GGA-PBEsol predicts that Al3InSb4 (space group Pm-3m) has a volume per atom of 24 Å3/atom.

rigid-ion Morse (force field) gives Zn2SnSiO6 (space group R3) a volume per atom of 10 Å3/atom.

MACE-MPA-0 (machine-learned potential) predicts that triclinic H4NiPdS2O10 (space group P-1) has a volume per atom of 11 Å3/atom.

As measured, BaSnO3 (Pm-3m) has a volume of 13.87 Å³/atom (diffraction). WC predicts that cubic BaSnO3 (space group Pm-3m) has a volume per atom of 14 Å3/atom.

Experimentally, La (Fm-3m) has a volume of 37.13 Å³/atom (diffraction). GGA-PBEsol gives fcc La (space group Fm-3m) a volume per atom of 33 Å3/atom.

AM05 gives cubic SnPb3Se4 (space group Pm-3m) a volume per atom of 28 Å3/atom.

GGA-PBE gives orthorhombic SnSiO4 (space group Cmmm) a volume per atom of 10 Å3/atom.

In experiments on AuSn (P63/mmc), the volume is 22.35 Å³/atom (diffraction). GGA-PBEsol gives delta-AuSn a volume per atom of 23 Å3/atom.